First-principles data

Q: What does DFT (PBE) give for Mo2 Ni1 in No. 225?
A: The mean atomic volume is 15.8 Å³ per atom.

Q: What does DFT (PBE) give for Hf1 Si6 Ta2 in No. 21 (+1.6% biaxial strain in the (010) plane)?
A: The mean atomic volume is 15.5 Å³ per atom.

Task: estimate the MACE-MPA-0 (machine-learned potential) result for B1 zirconium(III) nitride.
Answer: mean atomic volume 12.2 Å³ per atom
Measurements on it find a volume of 11.99 Å³/atom (diffraction).

Q: What does DFT (PBEsol) give for corundum-type diindium trioxide (+3.6% biaxial strain in the (0001) plane)?
A: The mean atomic volume is 13.5 Å³ per atom.
As measured, unstrained In2O3 (R-3c) has a volume of 12.61 Å³/atom (diffraction).

Q: What does PET-OMat-S (machine-learned potential) give for C1 Si6 in No. 160 (-0.75% uniaxial strain along [11-20])?
A: The mean atomic volume is 17.3 Å³ per atom.

Q: What does PBEsol+D3(BJ) give for Al1 Ga1 N1 P1 in No. 160?
A: The mean atomic volume is 14.9 Å³ per atom.

Task: estimate the DFT (PBE) result for Fe2TiO5 in Cmc21.
Answer: mean atomic volume 11.7 Å³ per atom
Experiment gives Fe2TiO5 (C2/c) a volume of 10.43 Å³/atom (diffraction).

Q: What does rev-vdW-DF2 give for Bi2 Ge1 Sb2 Te7 in No. 156?
A: The mean atomic volume is 32.5 Å³ per atom.

Q: What does DFT (PBEsol) give for Hg2 Se3 Te1 Zn2 in No. 6?
A: The mean atomic volume is 26.8 Å³ per atom.

Task: estimate the DFT (PBE) result for Ag3 Ni3 Sn2 in No. 6 (+2.4% biaxial strain in the (001) plane).
Answer: mean atomic volume 16.7 Å³ per atom

Task: estimate the rev-vdW-DF2 result for Sc4 Se3 Te3 in No. 10.
Answer: mean atomic volume 27.2 Å³ per atom

Q: What does optB88-vdW give for As2 Cd4 Se1 in No. 187?
A: The mean atomic volume is 31.0 Å³ per atom.

Q: What does MACE-MPA-0 (machine-learned potential) give for antifluorite dilithium selenide in No. 225?
A: The mean atomic volume is 18.5 Å³ per atom.
Experimentally, it has a volume of 18.05 Å³/atom (diffraction).

Q: What does PET-MAD-S 1.6 (machine-learned potential) give for NiCo2SiGe in P3m1?
A: The mean atomic volume is 12.1 Å³ per atom.

Task: estimate the MACE-MPA-0 (machine-learned potential) result for caesium lead triiodide in No. 221.
Answer: mean atomic volume 52.7 Å³ per atom
Experimentally, CsPbI3 (Pnma) has a volume of 44.39 Å³/atom (293 K, diffraction).

Task: estimate the DFT (PBEsol) result for Li2 Se2 V1 in No. 23.
Answer: mean atomic volume 20.3 Å³ per atom